Computed values

W3MoO12 (I4mm) / HSE06@PBE / calculated band gap E<sub>g</sub>: 2.01 eV
zinc-blende tin monocarbide / GW (G₀W₀@PBE) / calculated direct gap E<sub>g</sub>,dir: 1.333 eV
cubic caesium tin bromide, uniaxially strained by +2% along [110], zero transverse strain / GLLB-SC / electron band mass: 0.20 m_0
Al1 Cu2 O4 Sc1 (C2/m) / PBEsol+U / electron band mass: 0.60 m_0
ordered W<sub>0.5</sub>Mo<sub>0.5</sub> (Cmmm) / r²SCAN / cell volume per atom: 15.8 Å^3/atom
GaAl3N4 (P-4m2), -3.6% biaxial strain in the (110) plane / r²SCAN (remark: without LO-TO splitting) / top zone-centre optical mode: 859 cm-1
Ni3 Sn4 (C2/m) / PBEsol / lattice parameter a: 12.10 Å / b-axis lattice constant: 4.033 Å / lattice parameter c: 5.180 Å / volumetric mass density: 8.868 g/cm^3 / mean nearest-neighbour distance: 2.568 Å / conventional-cell β: 105.2 °; vs experiment: a = 12.214, b = 4.06, c = 5.219 Å (diffraction, on the paper's own axes), density 8.65 g/cm³ (298 K)
B4 In1 Ta1 (Pmmm) / PBE / volumetric mass density: 9.113 g/cm^3 / mean nearest-neighbour distance: 2.021 Å / lattice parameter a: 3.074 Å / b-axis lattice constant: 3.782 Å / lattice parameter c: 5.312 Å / mean In-site bond distance (CN = 12): 2.609 Å
Ba2ZrTiO6 (P4mm), +1% uniaxial strain along [100] / HSE03 / calculated band gap E<sub>g</sub>: 3.77 eV; vs experiment: unstrained Ba2ZrTiO6 (alloy, Pm-3m): band gap 3.3 eV (diffuse reflectance)
MnCdTe2 (P-3m1) / PBE / volumetric mass density: 6.595 g/cm^3 / mean nearest-neighbour distance: 2.948 Å / lattice parameter a: 4.223 Å / lattice parameter c: 6.890 Å / mean Cd-site bond distance (CN = 8): 3.160 Å
F6 Hf1 Zn1 (Fm-3m), (110) in-plane biaxial strain of -1.2% / PBE / calculated direct gap E<sub>g</sub>,dir: 6.676 eV
Cs2 F3 Rb1 (I4/mmm), (110) in-plane biaxial strain of +2.4% / PBE / cell volume per atom: 28.0 Å^3/atom
Si4 Ta1 W1 (C2/m), under uniaxial strain of +1.5% in the [100] direction / BLYP / calculated band gap E<sub>g</sub>: 0.00 eV
α-elemental magnesium, (0001) in-plane biaxial strain of -1% / EAM (force field) / lowest ω<sub>opt</sub>(Γ) (< 0 if imaginary): 118.3 cm-1
Cu1 Th2 (I4/mcm) / PET-OMat-S (machine-learned potential) / cell volume per atom: 25.7 Å^3/atom; vs experiment: volume 26.00 Å³/atom (diffraction)
Fe3 Mn1 (P4/mmm), ε<sub>biax</sub> = +2% in the (110) plane, all other strains zero / RPBE / average DOS within approximately ±0.2 eV of the Fermi level: 1.148 states/eV per atom / mean carrier speed at the Fermi energy: 2.586 10⁵ m/s / spin polarization near the Fermi level: 48.48 % / largest single-site spin moment (m<sub>max</sub>): 2.273 Bohr magnetons / total energy per atom referenced to zero strain: 10.04 meV/atom / mean in-plane stress σ<sub>∥</sub> (positive = tensile): 7.265 GPa
As2 Cd2 Sr1 (P-3m1), under uniaxial strain of +3% in the [1-100] direction / GW (G₀W₀@PBE) / calculated direct gap E<sub>g</sub>,dir: 0.568 eV
β-YPS (C2/m), under uniaxial strain of +1% in the [001] direction / MACE-MPA-0 (machine-learned potential) / total energy per atom referenced to zero strain: 0.482 meV/atom / uniaxial normal stress (compression negative): 1.151 GPa
SnGeO2 (Pnma) / rev-vdW-DF2 / lattice parameter a: 5.249 Å / b-axis lattice constant: 4.439 Å / lattice parameter c: 11.37 Å / volumetric mass density: 5.601 g/cm^3 / mean nearest-neighbour distance: 1.995 Å
K2TlVF6 (Fm-3m) / MACE-MPA-0 (machine-learned potential) / cell volume per atom: 19.5 Å^3/atom
Sc5GaN6 (P4/mmm) / PET-OMat-S+D3(BJ) (machine-learned potential) (remark: without LO-TO splitting) / top zone-centre optical mode: 698 cm-1
Ca1 Ge1 In2 Si1 (I4mm) / PBEsol / average DOS within approximately ±0.2 eV of the Fermi level: 0.417 states/eV per atom
Ga2 In2 Se1 Te3 (Pmm2) / MACE-MPA-0 (machine-learned potential) (remark: without LO-TO splitting) / top zone-centre optical mode: 119 cm-1
cubic perovskite SrFeO3 (Pm-3m) / PBE / magnetic moment: 0.71 μB/atom; vs experiment: saturation moment per atom 0.7 μB (in a saturating field, 4 K, pulsed-field magnetization along [111])
Mg1 Ti1 (P-6m2) / r2SCAN+rVV10 (remark: doubtful: it includes the strain energy of another functional's geometry) / formation energy: 0.24 eV/atom
Ge4S2SeTe (Pmmm) / r²SCAN / volumetric mass density: 5.261 g/cm^3 / mean nearest-neighbour distance: 2.778 Å / lattice parameter a: 3.968 Å / b-axis lattice constant: 5.628 Å / lattice parameter c: 7.931 Å / mean Ge-site bond distance (CN = 6): 2.808 Å
Al2 As3 In2 N1 (Pm), under uniaxial strain of -1.2% in the [100] direction / LDA / average DOS within approximately ±0.2 eV of the Fermi level: 0.082 states/eV per atom / total energy per atom referenced to zero strain: 0.559 meV/atom / uniaxial normal stress (compression negative): -0.676 GPa
Cd1 Mg1 O4 Zn2 (Pmm2) / HSE06@PBE / calculated band gap E<sub>g</sub>: 2.40 eV
4H-germanium (P6<sub>3</sub>/mmc) / Tersoff (force field) / elastic constant C<sub>44</sub>: 53.63 GPa / Hill-averaged Poisson ratio: 0.195 / estimated Vickers hardness (empirical correlation): 8.769 GPa / longitudinal sound speed in the polycrystalline material: 5.362 km s⁻¹ / S-wave velocity of the polycrystalline material: 3.301 km s⁻¹ / Debye temperature from elastic constants: 383.4 K; vs experiment: Ge (Fd-3m): Poisson's ratio 0.279, longitudinal speed of sound 5400 m/s (low frequency), transverse speed of sound 3.1 km/s (293 K), Debye temperature 374 K; Ge (diamond, Fd-3m): Knoop hardness 780 kgf/mm² (300 K)
PtCu3Al6 (Pm), -1% uniaxial strain along [001] / PBEsol / cell volume per atom: 14.9 Å^3/atom
In3 O6 Sc1 (R3) / PBE / formation energy: -2.04 eV/atom
Ba1 Cu1 Ga1 P2 (I-4m2), under uniaxial strain of +0.5% in the [100] direction / PBEsol (remark: doubtful) / mean transverse strain ε<sub>trans</sub>: -0.143 %